Computed values

| compound | space group | system | theory | remark | result | experimental value |
|---|---|---|---|---|---|---|
| Hf2ZrTi3N6 | C2/m | - | DFT-PBEsol | without LO-TO splitting | highest phonon wavenumber at q = 0 (without LO–TO splitting) 561 cm-1 | - |
| PtAlSn | F-43m, no. 216 | - | DFT (LDA) | - | density of states within about 0.2 eV of the Fermi energy 0.345 states/eV per atom; mean Fermi velocity ⟨vF⟩ 9.662 10⁵ m/s; VRH shear modulus G 37.69 GPa; VRH-averaged elastic modulus E 103.4 GPa; elastic stiffness constant C11 179.5 GPa; elastic stiffness constant C12 111.4 GPa | - |
| SnHfV2S8 | P2/m, no. 10 | - | HSE06+D3(BJ) | doubtful: the cell isn't fully relaxed | theoretical energy gap 0.00 eV | - |
| Mo3Ni2 | C2/m | - | PET-OMat-S (machine-learned potential) | - | minimum optical phonon frequency ω_min at the Γ point (imaginary modes negative) 125.0 cm-1 | - |
| BeCdHg3S5 | R3m | - | DD-PBE0 | - | theoretical energy gap 0.98 eV | - |
| PbCd3TeSSe2 | Cm, no. 8 | constrained to the PbZn3TeSSe2 lattice | MS2 | doubtful: a control may not isolate what it is meant to, or may not be quite as described | theoretical energy gap 1.51 eV | - |
| Li2ScTlS2Se2 | P1, no. 1 | uniaxially strained by -1.5% along [010] | PET-MAD-S 1.6 (machine-learned potential) | without LO-TO splitting | highest phonon wavenumber at q = 0 (without LO–TO splitting) 368 cm-1 | - |
| Cs2MoBr5 | P4/mmm, no. 123 | - | PBEsol+DMFT | not the ground state | theoretical energy gap 1.11 eV | - |
| Ba2Au | P-3m1, no. 164 | - | MS0 | - | volume 50.7 A^3/atom | - |
| Li2RhSb | F-43m, no. 216 | - | r²SCAN-L | - | density of states within about 0.2 eV of the Fermi energy 0.483 states/eV per atom; mean Fermi velocity ⟨vF⟩ 6.550 10⁵ m/s | - |
| CdSiN2 | I-42d, no. 122 | biaxially strained by -0.75% in the (001) plane | PET-OMAD-S (machine-learned potential) | - | volume 11.7 A^3/atom | - |
| MgHfIrAl | F-43m, no. 216 | - | mBEEF | - | volume 15.9 A^3/atom | - |
| CaScPt2Al | I-4m2, no. 119 | - | DFT (LDA) | - | density of states within about 0.2 eV of the Fermi energy 0.560 states/eV per atom | - |
| PdV | Pm-3m, no. 221 | - | PET-OMat-S (machine-learned potential) | - | volume 15.1 A^3/atom | - |
| CuAu-ordered In0.5Ga0.5P | - | uniaxially strained by +1% along [001] | MACE-MPA-0 (machine-learned potential) | - | volume 23.8 A^3/atom | - |
| Cu2InAlTeSe3 | P1 | - | MACE-MPA-0+D3(BJ) (machine-learned potential) | - | minimum optical phonon frequency ω_min at the Γ point (imaginary modes negative) 50.87 cm-1 | - |
| RbAg2CuS2 | I4/mmm, no. 139 | - | hybrid DFT (HSE06) | - | volume 24.8 A^3/atom | - |
| KY2NbO6 | R3, no. 146 | - | MACE-MPA-0 (machine-learned potential) | - | elastic stiffness constant C44 39.22 GPa; Voigt-Reuss-Hill Poisson ratio ν_VRH 0.304; speed of sound (longitudinal, polycrystalline) 5.993 km/s; aggregate shear-wave velocity VS 3.181 km/s; elastic-constant Debye temperature TD 426.9 K | - |
| wurtz-stannite AgCd2GaS4 | - | - | r²SCAN+D4 | - | volume 23.2 A^3/atom | volume = 23.30 Å³/atom (293 K, diffraction) |
| L21 MnPd2In | - | pressurized to 10 GPa | PET-OMat-S (machine-learned potential) | - | volume 15.4 A^3/atom | - |
| InB3N4 | Cm, no. 8 | - | DFT (r2SCAN) | - | me* 0.39 m0 | - |
| SrCu2 | P6/mmm | on the lattice of SrZn2 | SevenNet-0 (machine-learned potential) | without LO-TO splitting | highest phonon wavenumber at q = 0 (without LO–TO splitting) 109 cm-1 | - |
| ScAlPAs | R3m, no. 160 | biaxially strained by -1% in the (11-20) plane | r²SCAN+D3(BJ)-ATM | - | volume 23.9 A^3/atom | - |
| L12 Ni3Fe | - | uniaxially strained by -3% along [110] | DFT-PBEsol | - | minimum optical phonon frequency ω_min at the Γ point (imaginary modes negative) 203.5 cm-1 | - |
| orthorhombic ruthenium diboride | - | biaxially strained by -0.5% in the (100) plane | DFT (r2SCAN) | without LO-TO splitting | highest phonon wavenumber at q = 0 (without LO–TO splitting) 836 cm-1 | - |
| Ta2NbC2 | C2/c, no. 15 | - | r²SCAN+SOC | - | theoretical energy gap 0.00 eV | - |
| wurtzite magnesium telluride | - | biaxially strained by -1.5% in the (0001) plane | DFT-PBEsol | - | elastic strain energy 2.793 meV per atom; average in-plane stress (tensile positive) -0.907 GPa | - |
| ScSi2 | Cmcm | on the lattice of ScGe2 | hybrid DFT (HSE06) | without LO-TO splitting | highest phonon wavenumber at q = 0 (without LO–TO splitting) 404 cm-1 | - |
| Sc2TiGaC | P4/mmm, no. 123 | - | PET-OMat-S (machine-learned potential) | - | bulk modulus K 113 GPa | - |
| Pt3ZnGa2 | P4/mmm, no. 123 | - | hybrid DFT (HSE06) | - | enthalpy of formation -0.69 eV/atom | - |
| NaSrAs | F-43m, no. 216 | - | PBEsol+D3 | doubtful | hole effective mass (harmonic mean over directions) 1.110 m0 | - |
| Hf3ZrTi2Au3Cu3 | Cmm2, no. 35 | uniaxial ε_[001] = +2.4%, ε⊥ = 0 | DFT-PBEsol | - | density of states within about 0.4 eV of the Fermi energy 0.556 states/eV per atom; elastic strain energy 6.117 meV per atom; uniaxial stress (tension positive) 4.680 GPa | - |